A (001)-oriented surface of tetragonal Li4PH (space group I4_1/a) (9.0 Å thick film) was studied in WC, where its theoretical band gap equals 1.46 eV. Experimentally, bulk TiS2 (C6 (CdI2 type), P-3m1) has an optical gap of 0.7 eV (298 K, near-stoichiometric, slightly Ti-rich). Within r²SCAN, the (100) surface of TiS2 (space group Pca21) (12.2 Å film) is found to have a theoretical band gap of 0.89 eV. As measured, Ga2O3 (C2/m) has a band gap of 4.9 eV (bulk). β-Ga2O3 (space group C2/m) was studied in HSE06@PBE, where its theoretical band gap equals 3.68 eV. Experimentally, bulk YTaO4 (P2/c) has a band gap of 5.1 eV (powder, absorption edge and luminescence excitation). A (010)-oriented surface of M'-yttrium tantalate (16.3 Å thick film) was studied in GGA-PBE, where its theoretical band gap equals 4.09 eV.